{"compound": "Fe4Al2GeSi", "space_group": "#123", "system": "double counting: fixed, bands: r2scan, kelvin: 600", "method": "r2SCAN+DMFT at 600 K with a fixed double counting", "magnetic ions' share of the states at the poorer edge of the gap by DMFT, taken as 0 if there is no gap or a wide band sets it [%]": 0.00}
{"compound": "SbF3", "space_group": "P4/nmm", "system": "no spin", "method": "r2SCAN+rVV10", "volume [Å³ per atom]": 15.7, "experiment": "SbF3 (Ama2): volume = 16.76 Å³/atom (diffraction)"}
{"compound": "ZrReB4", "space_group": "#65", "method": "r²SCAN", "shear modulus [GPa]": 196, "Young's modulus [GPa]": 477}
{"compound": "Y3HfO(OH)11", "space_group": "#1", "method": "r2SCAN+rVV10", "volume [Å³ per atom]": 8.4}
{"compound": "Mn3CoIr4", "space_group": "#194", "method": "r²SCAN", "bulk modulus [GPa]": 215}
{"compound": "Y2SnSe4", "space_group": "#166", "system": "scheme: MBD-FI, parts: layers", "method": "HSE06+TS (on r2SCAN+rVV10's structures)", "exfoliation energy in HSE06+TS [meV/Å²]": 26.5}
{"compound": "Ti2Nb3C", "space_group": "#2", "method": "r²SCAN", "volume [Å³ per atom]": 15.6}
{"compound": "Zr(HPO4)F2", "space_group": "#3", "method": "r²SCAN", "bulk modulus [GPa]": 37}
{"compound": "FeSc2TaS6", "space_group": "#162", "method": "HSE06+D3", "computed band gap [eV]": 0.15}
{"compound": "W4Tc", "space_group": "#87", "method": "r2SCAN, quasi-harmonic to first order", "mean linear thermal expansion at 300 K by r2SCAN [10⁻⁶/K]": 4.9, "mean linear thermal expansion from 300 to 1000 K by r2SCAN [10⁻⁶/K]": 5.1, "mean Grüneisen parameter at 300 K by r2SCAN": 1.80, "thermal pressure coefficient at 300 K by r2SCAN [MPa/K]": 4.63}
{"compound": "Th4AuBi2As", "space_group": "P4/mmm", "system": "(102) surface", "method": "r2SCAN+rVV10", "surface energy [J/m²]": 1.02}
{"compound": "MoOCl2", "space_group": "#12", "method": "r2SCAN+rVV10", "density [g/cm³]": 4.01, "energy above competing phases [meV/atom]": -15, "cohesive energy [eV/atom]": 4.44, "states at Fermi level [per eV per atom]": 0.28, "experiment": "density = 3.9 g/cm³ (monoclinic)"}